Computed values

Calculations on C<sub>6</sub>H<sub>18</sub>Cr<sub>2</sub>N<sub>12</sub> [R-3, no. 148] (uniaxial [1-100] strain of -1.6%) with r2SCAN+rVV10 yield a lattice constant c of 10.80 Å, a density of 1.594 g/cm³, a mean distance to the nearest neighbour of 1.121 Å, a shortest distance from C to its first shell of neighbours of 1.163 Å, a longest distance from C to its first shell of neighbours of 1.164 Å and a mean transverse strain of 0.455 %.
Calculations on FeCaLiO<sub>3</sub> [C2, no. 5] with rigid-ion Morse (force field) yield an elastic Debye temperature of 585.3 K.
Calculations on Ce2S2Te [P-3m1] (on the lattice of Lu2S2Te) with mTASK yield a largest spin moment on one atom of 0.932 μB.
With DD-r2SCANH, we obtain for rhombohedral YOF [R-3m, no. 166] a calculated band gap of 8.0 eV. As measured, it has a band gap of 7.2 eV (powder).